Compound; Symmetry; Case; Theory; Remark; Result; lab value
monoclinic AlCuLa4O8; C2/m, no. 12; (010) plane strained biaxially by -1.2%; DFT (PBEsol); -; "longest distance from Al to its first shell of neighbours 1.827 Å; strain normal to the (010) plane 1.112 %"; -
SnGeO4; I-4; -; DFT (PBE); -; mean electron effective mass 0.53 m_e; -
cubic GaN (gallium mononitride); Fm-3m, no. 225; keeping the AlN lattice; DFT (PBEsol); -; "mean distance to the nearest neighbour 2.022 Å; mean distance from the Ga site to its 6 nearest neighbours 2.022 Å"; -
rhombohedral GaInP2; R3m, no. 160; keeping the InGaAs2 lattice; PET-OMAD-S (machine-learned potential); without LO-TO splitting; highest zone-center phonon frequency 294 cm-1; unstrained GaInP2 (alloy, F-43m): highest zone-centre phonon = 372 cm⁻¹ (infrared transmission)
rhombohedral FeRuBi2O6; R3, no. 146; -; DFT (PBEsol); not the ground state; volume 12.1 Å³/atom; -
TiSi; Cmmm; -; r²SCAN+rVV10; -; density of states within about 0.2 eV of the Fermi level 0.508 states/eV per atom; -
orthorhombic TaPb2ScO6; Pmm2, no. 25; Pmm2-ordered, unlike-pair fraction 67%; HSE06 hybrid DFT; doubtful: it includes the strain energy of another functional's geometry; energy relative to the Amm2 order 0.026 meV/atom; -
trigonal YBr (yttrium monobromide); P-3m1, no. 164; keeping the YI lattice; r2SCAN meta-GGA; -; computed band gap 0.00 eV; -
cubic AlB3N4; P-43m, no. 215; +3% [111] uniaxial strain; PBEsol+D3(BJ); -; volume 7.0 Å³/atom; -
cubic FeLaS3; Pm-3m, no. 221; -; SevenNet-0 (machine-learned potential); -; "shear modulus (Hill average) 20.12 GPa; Young's modulus (Hill average) 55.89 GPa; elastic constant C11 115.5 GPa; elastic constant C12 68.23 GPa; elastic constant C44 18.08 GPa"; -
monoclinic Ta2ZrHfO8; Pm, no. 6; -; PET-MAD-S 1.6 (machine-learned potential); -; volume 11.1 Å³/atom; -
monoclinic Mo4S3Te5; Cm, no. 8; -2.25% [100] uniaxial strain; r²SCAN+rVV10; -; "energy relative to the unstrained cell 1.964 meV/atom; uniaxial stress, positive in tension -1.169 GPa"; -
trigonal LaLuO3 (lanthanum lutetium oxide); P3m1, no. 156; (0001) plane strained biaxially by -2.4%; SCAN; -; computed smallest direct gap 4.787 eV; LaLuO3 (Pnma): optical gap = 5.6 eV (at an unstated temperature, on a single crystal)
tetragonal CuSn3O4; P4mm, no. 99; -; vdW-DF-cx; -; density of states within about 0.2 eV of the Fermi level 0.216 states/eV per atom; -
HfZr2N3; Immm; +1% biaxial strain in the (100) plane; r2SCAN meta-GGA; -; "lattice constant a 3.206 Å; lattice constant b 4.608 Å; lattice constant c 9.798 Å; density 9.244 g/cm³; mean distance to the nearest neighbour 2.273 Å; shortest distance from N to its first shell of neighbours 2.246 Å"; -
Si2CGe; R3m; +0.75% uniaxial strain along [11-20]; DFT (PBE); -; "density of states within about 0.2 eV of the Fermi level 0.210 states/eV per atom; energy relative to the unstrained cell 0.079 meV/atom; uniaxial stress, positive in tension 0.597 GPa"; -
GeSi7; Cm; +3.6% biaxial strain in the (001) plane, other dimensions held; DFT (PBEsol); doubtful: the gap is so narrow that the bands may be inverted; mean electron effective mass 0.27 m_e; -
hcp Zn; P63/mmc; -1% uniaxial strain along [0001]; DFT-LDA; -; "density of states within about 0.2 eV of the Fermi level 0.198 states/eV per atom; mean Fermi velocity 14.44 10⁵ m/s"; -
hexagonal V2Sr3BaO9; P63/mmc, no. 194; -; PBE+U; -; volume 15.9 Å³/atom; -
rhombohedral Al2CS; R3m, no. 160; -; GW (G₀W₀@PBEsol); -; computed smallest direct gap 2.612 eV; -
Pt2SSe3; -; sheet, -1% equibiaxial in-plane strain; DFT (PBE); doubtful; ionization energy 5.59 eV; -
monoclinic VTiNb2Se8; C2/m, no. 12; -; WC; doubtful: it includes the strain energy of another functional's geometry; formation energy -0.76 eV/atom; -
rhombohedral Ag2I3; R-3c, no. 167; at 4.5 GPa; DFT (PBEsol); -; volume 27.3 Å³/atom; -
tetragonal Au6PdPt; P4/mmm, no. 123; -; EAM (force field); without LO-TO splitting; highest zone-center phonon frequency 141 cm-1; -
orthorhombic VMo2N3; Pmn21, no. 31; -; DFT (PBE); -; "density 8.132 g/cm³; mean distance to the nearest neighbour 2.125 Å; lattice constant a 2.840 Å; lattice constant b 8.337 Å; lattice constant c 4.914 Å; mean distance from the Mo site to its 6 nearest neighbours 2.159 Å"; -
trigonal ReTaS2Se2; P3m1, no. 156; -; PBE+D3(BJ); -; "density of states within about 0.2 eV of the Fermi level 0.726 states/eV per atom; spin polarisation near the Fermi level 9.00 %; largest spin moment on one atom 0.205 μB"; -
γ-CuTi; P4/nmm, no. 129; at 16 GPa; DFT (PBEsol); -; "density of states within about 0.2 eV of the Fermi level 0.547 states/eV per atom; mean Fermi velocity 4.180 10⁵ m/s; melting point 1364 K"; CuTi (B11, P4/nmm) at ambient pressure: melting point = 985 °C (congruent)
monoclinic Sn4AuIn4Ag; C2, no. 5; ε_biax = +2.4% in the (010) plane, all other strains zero; PET-OMat-S (machine-learned potential); -; "energy relative to the unstrained cell 8.777 meV/atom; mean in-plane stress, positive in tension 2.055 GPa"; -
orthorhombic GaMn2B2; Cmmm, no. 65; -; DFT (PBE); -; net magnetic moment 0.13 μB/atom; -
BaSrIrO4; I4mm; -; r2SCAN meta-GGA; -; volume 14.6 Å³/atom; -
tetragonal ZrAl2PbO6; P4/mmm, no. 123; -; TPSS; -; mean electron effective mass 0.69 m_e; -
orthorhombic Zr2HfSiO8; Pmmm, no. 47; -; RPBE; -; computed band gap 1.61 eV; -